{"compound": "Hf2SnN", "space_group": "P63/mmc", "system": "on the lattice of Hf2GeN", "method": "DFT-r2SCAN", "mean distance to the nearest neighbour [Å]": 2.370, "mean distance from the Sn site to its 6 nearest neighbours [Å]": 2.867}
{"compound": "SrPd2Sb", "space_group": "R-3m", "method": "DFT-r2SCAN", "volume [Å³/atom]": 24}
{"compound": "RbGaH4", "space_group": "F-43m, No. 216", "system": "in the CsGaH4 lattice", "method": "GAM", "calculated smallest direct gap [eV]": 4.514}
{"compound": "NbW2Mo9", "space_group": "Immm", "method": "PET-OMat-S (machine-learned potential)", "volume [Å³/atom]": 16}
{"compound": "AlSb (aluminum antimonide)", "space_group": "P6_3/mmc, No. 194", "system": "(0001)-plane biaxial strain: +1%", "method": "DFT-HSE06", "density of states within about 0.2 eV of the Fermi level [states/eV per atom]": 0.277, "mean Fermi velocity [10⁵ m/s]": 8.850, "mean in-plane stress, positive in tension [GPa]": 1.037}
{"compound": "ZnTi5", "space_group": "P-6m2, No. 187", "method": "PET-MAD-S 1.6 (machine-learned potential)", "shear modulus (Hill average) [GPa]": 21.60, "Young's modulus (Hill average) [GPa]": 60.19, "elastic constant C11 [GPa]": 122.0, "elastic constant C12 [GPa]": 94.57, "elastic constant C13 [GPa]": 56.26, "elastic constant C33 [GPa]": 191.9}
{"compound": "SrLiSb", "space_group": "P-6m2, No. 187", "system": "in the SrLiBi lattice", "method": "DFT-HSE06", "calculated smallest direct gap [eV]": 1.468}
{"compound": "Fe4Ir", "space_group": "I4/m, No. 87", "system": "uniaxial ε_[110] = +3%, ε⊥ = 0", "method": "DFT-r2SCAN", "mean distance to the nearest neighbour [Å]": 2.524, "shortest distance from Fe to its first shell of neighbours [Å]": 2.513, "longest distance from Fe to its first shell of neighbours [Å]": 3.057}
{"compound": "MgCdPt2O6", "space_group": "R3", "method": "vdW-DF3-opt1", "volume [Å³/atom]": 11}
{"compound": "FePt2Ni", "space_group": "C2/m", "method": "PBEsol+SOC", "density of states within about 0.4 eV of the Fermi level [states/eV per atom]": 1.108, "largest spin moment on one atom [μB]": 2.924, "largest orbital moment on one atom, in size [μB]": 0.066}
{"compound": "3R-molybdenum disulfide", "system": "under uniaxial strain of -1% in the [1-100] direction", "method": "DFT (LDA)", "remark": "without LO-TO splitting", "top optical phonon [cm-1]": 473, "measured": "unstrained MoS2 (P63/mmc): highest zone-centre phonon 470 cm⁻¹ (300 K, infrared reflectivity)"}
{"compound": "Pt6AuMn", "space_group": "Fm-3m, No. 225", "method": "PET-OMat-S (machine-learned potential)", "remark": "not the ground state; without LO-TO splitting", "top optical phonon [cm-1]": 184}
{"compound": "Cs3SbF6", "space_group": "R3", "method": "DFT-PBEsol", "volume [Å³/atom]": 23}
{"compound": "LaAgMgCd4", "space_group": "P4/mmm, No. 123", "method": "PET-OMAD-S (machine-learned potential)", "shear modulus (Hill average) [GPa]": 20.95, "Young's modulus (Hill average) [GPa]": 55.42, "elastic constant C11 [GPa]": 85.04, "elastic constant C12 [GPa]": 20.49, "elastic constant C13 [GPa]": 45.65, "elastic constant C33 [GPa]": 79.78}
{"compound": "IrRh3", "space_group": "I4/mmm, No. 139", "method": "optPBE-vdW", "energy of formation [eV/atom]": 0.0}
{"compound": "Nb2Mn3Ge", "space_group": "R-3m, No. 166", "method": "DFT-r2SCAN", "net moment [μB/atom]": 0.8}